DFT results

According to DFT (LDA), a neutral Mo vacancy (next to 6 Te) in Mo2STe3 [P3m1] (24-atom cell, from the pure elements) (remark: doubtful: it includes the strain energy of another functional's geometry) has a formation energy of 2.91 eV. At the HSE06@PBE level, Ga2TeSe [P3m1] shows a computed band-gap energy of 0.77 eV. Experiment gives GaTe0.5Se0.5 (alloy, monoclinic, C2/m) a band gap of 1.8 eV (nanostructure, photoluminescence). According to DFT-PBE, neutral O in an interstitial position in boron subphosphide [R-3m] (28 atoms per supercell) has a largest displacement magnitude among host-lattice atoms of 0.421 Å. At the DFT-HSE06 level, a neutral Al monovacancy in GaAlN2 [R-3m] (32 atoms per supercell) shows a computed widest band gap in the vicinity of the Fermi level of 1.917 eV and a computed gap between the highest occupied and lowest unoccupied levels of 0.000 eV. At the PBE+D3(BJ) level, Na3AgF4 [Pm-3m] (remark: doubtful) shows a hole effective mass mh* harmonically averaged over directions of 1.220 m0. At the DFT-r2SCAN level, the (0001) surface of D019 MgCd3 [P63/mmc] (5.1 Å film) shows a work function Φ of 3.89 eV. At the DFT-PBEsol level, substitutional Li on the Ag site in AgCuAl2 [P4mm] (substitution level 1/8) (remark: doubtful) shows an electronic DOS in a window of about ±0.4 eV centered on the Fermi energy of 0.389 states/eV per atom. According to PET-MAD-S 1.6 (machine-learned potential), HfSiTe4 [Cmc21] has a ΔEf of -0.50 eV atom⁻¹. According to HSE06@PBE, the (010) face of CdZnO2 [Pmc2_1] (6.1 Å slab) has a computed band-gap energy of 2.26 eV. According to DFT-PBEsol, In3GaSb4 [P-43m] has a mean atomic volume of 32.8 Å³/atom. According to DFT-PBEsol, Sc4InN5 [I4/mmm] has a ΔEf of -1.62 eV atom⁻¹. According to DFT-PBE, the (10-10) surface of 2H-SiC [P63mc] (13.4 Å film, hydrogen-capped) has a z_max − z_min of the non-H nuclei in the slab of 11.58 Å and a d_min (non-H atoms only) of 1.885 Å. According to r²SCAN+rVV10, the (001) face of rubidium fluorosulfite [P2_1/m] (6.8 Å slab) (remark: doubtful: it includes the strain energy of another functional's geometry) has a surface energy of 0.17 J m⁻². At the DFT-PBEsol level, Be2MgZn2O5 [Cm] shows a ρ of 4.386 g/cm^3, a mean NN distance of 1.760 Å, a unit-cell parameter a of 16.06 Å, a unit cell dimension b of 2.984 Å, a c-axis lattice parameter of 4.138 Å and an interaxial angle β in the conventional cell of 104.9 deg. According to PBE+D3(BJ), Sb substituting for S (site 3 of 4) in ZrSnS4 [P3m1] (2.78% Sb) has a unit-cell parameter a of 3.652 Å, a c-axis lattice parameter of 11.66 Å, a mean distance between the dopant and its 3 nearest neighbours of 3.010 Å and a relative change in mean atomic volume of 0.367 %. At the DFT-PBEsol level, Al2ZrO5 [Cmcm] shows a static dielectric constant κ of 35.9. At the LAK level, a neutral In vacancy in In2GaAlO6 [P-6m2] (30-atom cell) shows a total magnetization of the cell of 3 μ_B and a highest spin magnetic moment among all atomic sites of 0.358 μ_B. According to SCAN, the (010) face of SiGe [Imm2] (H-terminated 19.4 Å slab) has a computed minimum vertical band gap of 0.739 eV. According to DFT (LDA), Ca4Li5Al3 [P2/m] has an electronic DOS in a window of about ±0.4 eV centered on the Fermi energy of 0.607 states/eV per atom. According to DFT-PBEsol, the (110) face of TiCo [Pm-3m] (4.1 Å slab) (remark: doubtful) has a surface energy of 1.96 J m⁻². At the DFT-PBE level, KNaGe7 [P3m1] shows a mean atomic volume of 22.5 Å³/atom. According to DFT-HSE06, a neutral Mg-on-I antisite in a sheet of MgI2 (36-atom cell) has an EA of 2.81 eV. According to DFT (LDA), the (110) face of ScVGe4 [F222] (8.8 Å slab) (remark: doubtful: it includes the strain energy of another functional's geometry) has a surface energy of 1.45 J m⁻². According to DFT-PBEsol, the (001) face of Si2C3 [C2/m] (12.7 Å slab) has a work function Φ of 5.31 eV. At the revPBE+D3(BJ) level, In3GaSe2S2 [P3m1] shows a computed widest band gap in the vicinity of the Fermi level of 0.560 eV and a computed gap between the highest occupied and lowest unoccupied levels of 0.560 eV. According to DFT-PBEsol, substitutional Mn on the Zn site (site 2 of 2) in CdHgZn2S4 [P3m1] (substitution level 1/8) has a substitutional energy of 0.67 eV. According to revPBE, Li3TlTe2Se [P4/mmm] (remark: doubtful: the cell and its end members may not have kept one structure) has a formation energy referenced to the Pm-3m phases of Li3TlTe3 and Li3TlSe3 of 16.81 meV/atom. At the DFT-r2SCAN level, Al substituting for Si (site 1 of 5) in W3GeSi5 [Cm] (1 in 15) shows an electronic DOS in a window of about ±0.4 eV centered on the Fermi energy of 0.158 states/eV per atom. At the r²SCAN+D3(BJ)-ATM level, a neutral Ge monovacancy (site 3 of 3) in SnGe3Si2N8 [Pm] (28-atom cell, μi = μi(pure element)) (remark: doubtful: it includes the strain energy of another functional's geometry) shows a formation energy of 9.10 eV. At the DFT-PBEsol level, Cd4Hg4TeS3Se4 [R3m] shows a mean atomic volume of 28.0 Å³/atom. According to DFT-PBEsol, the (001) face of pyrite-type palladium diarsenide (12.0 Å slab) has a computed band-gap energy of 0.00 eV. At the DFT-r2SCAN level, the (110) face of half-Heusler ScNiSb [F-43m] (10.7 Å slab) shows a valence band maximum below the vacuum level of 3.89 eV.